{"compound": "CaCu2GeSe4", "space_group": "No. 121", "method": "GGA-PBE", "net spin moment [μ_B/atom]": 0.0}
{"compound": "LiAlSiS4", "space_group": "I-4", "method": "HSE", "theoretical band-gap energy [eV]": 4.5}
{"compound": "Mo3TlSb3", "space_group": "No. 176", "system": "spin polarization neglected", "method": "r2SCAN+rVV10", "theoretical band-gap energy [eV]": 0.0}
{"compound": "SrCu2O3", "space_group": "No. 65", "method": "r²SCAN", "calculated density [g/cm³]": 5.50, "formation energy ΔEcp relative to the most competing phases [meV per atom]": -1}
{"compound": "MnFe2As", "space_group": "No. 225", "method": "GGA-PBE", "net spin moment [μ_B/atom]": 1.0}
{"compound": "Li3B5O9", "space_group": "C2", "method": "r²SCAN", "calculated density [g/cm³]": 1.77, "formation energy ΔEcp relative to the most competing phases [meV per atom]": 72, "cohesive energy [eV/atom]": 6.11}
{"compound": "EuSO4", "space_group": "P-3m1", "method": "r²SCAN", "average volume per atom [Å3/atom]": 15}
{"compound": "CoFe2Se4", "space_group": "No. 11", "method": "r²SCAN", "ΔEf [eV/atom]": -0.3}
{"compound": "AgSbCl6", "space_group": "No. 148", "method": "r²SCAN", "calculated density [g/cm³]": 3.54, "formation energy ΔEcp relative to the most competing phases [meV per atom]": 19, "cohesive energy [eV/atom]": 2.46}
{"compound": "Heusler Co2HfAl", "method": "r²SCAN", "calculated density [g/cm³]": 9.80, "formation energy ΔEcp relative to the most competing phases [meV per atom]": -80, "cohesive energy [eV/atom]": 5.41, "electronic density of states at the Fermi level N(EF) [per eV per atom]": 0.23}
{"compound": "Na2AuAs", "space_group": "No. 63", "method": "HSE", "theoretical band-gap energy [eV]": 0.7}
{"compound": "LiMnSe2", "space_group": "No. 156", "method": "r²SCAN", "calculated density [g/cm³]": 3.80, "formation energy ΔEcp relative to the most competing phases [meV per atom]": 179, "cohesive energy [eV/atom]": 3.31, "electronic density of states at the Fermi level N(EF) [per eV per atom]": 0.48}
{"compound": "Ag2LaAlS4", "space_group": "No. 121", "method": "HSE", "theoretical minimum direct band gap [eV]": 1.50}
{"compound": "NbNi2B2C", "space_group": "No. 139", "method": "GGA-PBE", "ΔEf [eV/atom]": -0.2}
{"compound": "ThCuGa", "space_group": "No. 109", "method": "r²SCAN", "average volume per atom [Å3/atom]": 21}
{"compound": "MnCoP", "space_group": "P-62m", "method": "GGA-PBE", "largest atom-resolved magnetic moment [μ_B]": 2.66, "magnetization [T]": 1.04, "unsigned degree of spin polarisation at EF [%]": 37, "ferromagnetic stabilization energy relative to the lowest competing magnetic order [meV per magnetic atom]": 90, "observed": "MnCoP (Pnma): saturation moment per atom 1.01 μB (powder, magnetization)"}
{"compound": "Gd2Pt12B5", "space_group": "Cm", "method": "r²SCAN", "remark": "the magnetic order is undecided", "largest atom-resolved magnetic moment [μ_B]": 6.99, "magnetization [T]": 0.00, "unsigned degree of spin polarisation at EF [%]": 0.0, "ferromagnetic stabilization energy relative to the lowest competing magnetic order [meV per magnetic atom]": -3}
{"compound": "CaSn2Cl6", "space_group": "P3", "method": "optB86b-vdW", "theoretical minimum direct band gap [eV]": 3.43}
{"compound": "Na4NiOF4", "space_group": "No. 129", "method": "r²SCAN", "calculated density [g/cm³]": 3.58, "formation energy ΔEcp relative to the most competing phases [meV per atom]": 62, "cohesive energy [eV/atom]": 4.06}
{"compound": "magnesium peroxide", "space_group": "No. 205", "system": "compare: mixture", "method": "GGA-PBEsol", "PBEsol equilibrium volume [Å3/atom]": 9.45, "formation energy calculated with the PBEsol functional [eV/atom]": -1.755, "observed": "formation enthalpy -148.9 kcal/mol, or -2.152 eV/atom (298 K)"}
{"compound": "K3CuF6", "space_group": "P21/c", "method": "r²SCAN", "current spin polarization along the optimal direction [%]": 0.0, "maximum altermagnetic splitting ΔE_max [eV]": 0.00, "avg. altermagnetic splitting ΔE_avg [eV]": 0.000, "energy by which the lowest altermagnetic ordering is favored over its best non-AM competitor [meV per magnetic atom]": -0.6}
{"compound": "CoSbTe", "space_group": "No. 31", "system": "double counting: fixed, kelvin: 600", "method": "PBEsol+DMFT at 600 K with a fixed double counting", "magnetic-ion contribution to the states at the poorer edge of the DMFT gap (0 if there is no gap or a wide band sets it) [%]": 0.0}
{"compound": "NiBeSi", "space_group": "No. 62", "system": "spin polarization neglected", "method": "r²SCAN", "calculated density [g/cm³]": 5.24, "cohesive energy [eV/atom]": 4.66, "electronic density of states at the Fermi level N(EF) [per eV per atom]": 0.137}
{"compound": "BHS", "space_group": "No. 156", "method": "r²SCAN", "average volume per atom [Å3/atom]": 14}
{"compound": "Ce2Mg3Al7C8", "space_group": "No. 156", "method": "r²SCAN", "net spin moment [μ_B/atom]": 0.0}
{"compound": "calcium azide", "space_group": "No. 70", "method": "r²SCAN", "net spin moment [μ_B/atom]": 0.0}
{"compound": "CsAc2CuSe6", "space_group": "No. 12", "method": "HSE", "theoretical band-gap energy [eV]": 1.5}
{"compound": "LiCuI2", "space_group": "No. 156", "method": "HSE", "theoretical band-gap energy [eV]": 3.2}
{"compound": "double perovskite Ca2FeWO6", "method": "r²SCAN", "calculated density [g/cm³]": 5.94, "formation energy ΔEcp relative to the most competing phases [meV per atom]": 22, "cohesive energy [eV/atom]": 6.05, "electronic density of states at the Fermi level N(EF) [per eV per atom]": 0.10}
{"compound": "NpReB4", "space_group": "No. 55", "method": "GGA-PBEsol", "average volume per atom [Å3/atom]": 10}
{"compound": "La3As2O7Br", "space_group": "No. 136", "method": "r²SCAN", "high-frequency dielectric constant ε∞ (r2SCAN)": 3.78}
{"compound": "K2PdTe2", "space_group": "No. 71", "method": "a Pourbaix diagram (r2SCAN, with tabulated energies of ions and oxides)", "max. dissolved or volatilized atom fraction (O and H not counted, pH 7, E = −0.7 to 0.7 V) [%]": 76, "Pilling–Bedworth ratio for the O-containing solids formed at the material's least stable point from −0.7 to 0.7 V at pH 7": 0.0, "largest thermodynamic driving force for aqueous decomposition at pH 7 over the −0.7 to 0.7 V potential window [eV/atom]": 0.86}